Computed values

With HSE06@PBE, we obtain for the (100) facet of lithium beryllium phosphide LiBeP in P4/nmm (5.4 Å thick film) an ionisation energy of 4.89 eV. Calculations on a sheet of BiSb3Se3Te3 in Pm (2 layers) with HSE06@PBE (remark: doubtful) yield an ionisation energy of 4.72 eV. Calculations on a neutral O-site vacancy in a sheet of H$_{2}$MnO$_{2}$ (supercell of 35 atoms) with PBEsol (remark: not the ground state; doubtful) yield an ionisation energy of 2.03 eV. With HSE06, we obtain for the (110) facet of yttrium scandium nitride YScN$_{2}$ in P4/mmm (9.4 Å thick film) an ionisation energy of 3.67 eV. With HSE06, we obtain for a two-dimensional structure of BiSb$_{3}$Te$_{6}$ in Cm (2-layer) an ionisation energy of 4.88 eV. With PBEsol, we obtain for a slab model of the (110) surface of N$_{2}$OSi$_{2}$ (ca. 9 Å thick, outermost nitrogen exchanged for arsenic) an ionisation energy of 5.51 eV. Calculations on Te-I (0001) (6.0 Å thick film) with revTPSS yield an ionisation energy of 5.59 eV. Experimentally, Te (P3121) has an ionisation energy of 4.9 eV (photoemission threshold). With PBE, we obtain for Cd$_{2}$S$_{3}$Te$_{2}$Zn$_{3}$ (11-20) in R3m (8.4 Å thick film) an ionisation energy of 5.40 eV. Calculations on a two-dimensional structure of BP in P6$_{3}$/mmc (3-layer) with LDA yield an ionisation energy of 5.33 eV. With rVV10, we obtain for a two-dimensional structure of ordered Mo$_{0.5}$W$_{0.5}$Te$_{2}$ in C2/m (thickness 1 layer) an ionisation energy of 4.92 eV. Calculations on a two-dimensional structure of BiGeInTe$_{4}$ in R3m (2-layer) with HSE06 (remark: doubtful) yield an ionisation energy of 5.12 eV. With HSEsol, we obtain for a sheet of As2Se3 an ionisation energy of 6.11 eV. With LDA, we obtain for ordered CdS$_{0.5}$Te$_{0.5}$ (11-20) in P3m1 (6.5 Å thick film) an ionisation energy of 5.82 eV. With HSE06, we obtain for a neutral Sb vacancy in a sheet of BiSbSeTe2 (35-atom cell) (remark: doubtful) an ionisation energy of 5.72 eV. Calculations on rock-salt BrLi (001) (16.2 Å thick film) with revPBE+D3(BJ) yield an ionisation energy of 6.78 eV. Calculations on a two-dimensional structure of ordered Sn$_{0.5}$Ge$_{0.5}$S in Pmc2$_{1}$ (2-layer) with rev-vdW-DF2 (remark: doubtful) yield an ionisation energy of 5.16 eV. With rVV10, we obtain for a two-dimensional structure of aluminum nitride AlN in P-6m2 (thickness 1 layer) an ionisation energy of 5.39 eV. In the lab, AlN (P63mc) shows an ionisation energy of 9.5 eV (air-exposed epitaxial film, unchanged after sputter and anneal, synchrotron ARUPS). Calculations on a sheet of As2O3 in Fdd2 (1 layer) with PBE+D3(BJ) yield an ionisation energy of 6.07 eV. With HSE06, we obtain for a slab model of the (010) surface of vanadium oxide V$_{2}$O$_{5}$ (ca. 12 Å thick, outermost oxygen exchanged for selenium) an ionisation energy of 6.69 eV. With PBE+D4, we obtain for S$_{2}$SeZn$_{3}$ (100) in Imm2 (3.9 Å thick film) an ionisation energy of 5.98 eV. Calculations on hexagonal GaN (10-10) (8.4 Å thick film) with PBE yield an ionisation energy of 5.66 eV. Measurements on GaN (P63mc) find an ionisation energy of 7.5 eV (p-type; sum of electron affinity and band gap). With r²SCAN, we obtain for the (0001) surface of β-Sn3N4 in P63/m (8.6 Å film) an ionisation energy of 5.95 eV. Experiment gives Sn3N4 (Fd-3m) an ionisation energy of 5.9 eV (film). Calculations on the (010) facet of magnesium cadmium zinc telluride MgCdZn$_{2}$Te$_{4}$ in Cm (11.0 Å thick film) with LAK yield an ionisation energy of 5.54 eV. With r²SCAN, we obtain for the (11-20) surface of InAlPSb in R3m (8.6 Å film) an ionisation energy of 5.31 eV. Calculations on wurtzite InN (10-10) in P6$_{3}$mc (12.3 Å thick film) with r²SCAN yield an ionisation energy of 5.21 eV. With rev-vdW-DF2, we obtain for AsNa$_{3}$S$_{4}$ (001) in P-42$_{1}$c (10.8 Å thick film) an ionisation energy of 6.10 eV. Calculations on ordered GaP$_{0.6}$As$_{0.4}$ (11-20) in R3m (4.0 Å thick film) with LDA yield an ionisation energy of 5.57 eV. With PBEsol, we obtain for wolframite NiO$_{4}$W (001) (9.8 Å thick film) an ionisation energy of 6.35 eV. With PBE, we obtain for the (001) facet of O$_{2}$Ti(B) in C2/m (12.7 Å thick film) (remark: doubtful: the k-points may have missed a band edge, or a crossing of bands) an ionisation energy of 6.92 eV. Experimentally, TiO2 (P42/mnm) has an ionisation energy of 7.36 eV (single crystal, (001) face, photoelectron spectroscopy). With HSE06@PBE, we obtain for the (100) facet of barium cadmium arsenide Ba$_{2}$CdAs$_{2}$ in Cmc2$_{1}$ (9.1 Å thick film) an ionisation energy of 3.77 eV. With LDA, we obtain for a two-dimensional structure of Bi$_{2}$InSbTe$_{6}$ in Pm (thickness 1 layer) (remark: doubtful) an ionisation energy of 5.33 eV. With PBEsol, we obtain for ordered InTe$_{0.5}$S$_{0.5}$ (110) in Pmn2$_{1}$ (7.8 Å thick film) an ionisation energy of 5.44 eV.